Computed values

crystal; space group; system; functional; remark; result; expt.
BaClBr; Pnma; -; HSE06; -; theoretical E_gap 6.22 eV; -
GaSb; -; +0.8% biaxial strain in the (111) plane; PBEsol; -; "E_strained − E_unstrained 1.164 meV/atom; average in-plane stress (tensile positive) 0.857 GPa"; -
CaBeZn2O4; #121; -; MS0; doubtful; orientationally averaged effective hole mass (harmonic average) 1.509 m0; -
Ti3TaN; #221; -; vdW-DF-cx; -; "ν_VRH 0.282; polycrystalline P-wave velocity 6.372 km s⁻¹; S-wave velocity of the polycrystalline material 3.513 km s⁻¹; Θ_D (elastic) 481.0 K"; -
Ga2PbBr6; R3; -; SevenNet-0+D3(BJ) (machine-learned potential); -; cell volume per atom 32.6 A^3/atom; -
HfVInN; #164; -; mBEEF; -; cell volume per atom 14.8 A^3/atom; -
TaAl; P-6m2; -; PBEsol; -; "ab-plane electron-phonon resistivity at room temperature 11.24 μΩ-cm; c-axis ρ_e-ph at room temperature 30.32 μΩ-cm; λ_ep 0.426; 300 K electron mean free path 8.733 nm"; TaAl (phase not stated): resistivity = 27 μΩ cm
ordered In0.75Ga0.25P; #25; -; HISS+SOC; -; theoretical lowest direct bandgap 1.916 eV; In0.75Ga0.25P (P63mc): band gap = 1.6 eV (nanostructure, 10 K, photoluminescence assigned to band-to-band emission)
ZrS3; #11; +3% uniaxial strain along [010]; r2SCAN+D3(BJ); -; "E_strained − E_unstrained 8.165 meV/atom; σ (uniaxial, tension positive) 4.119 GPa"; -
Sn4SSeTe2; #25; -; r2SCAN+SOC; -; formation energy per atom -0.30 eV/atom; -
Hf2VTiN4; Pmm2; on the lattice of Hf2ZrTiN4; HSE06; -; net spin moment 0.22 Bohr magnetons per atom; -
Lu6As2PSb3; #12; -; HSE06; -; formation energy per atom -1.44 eV/atom; -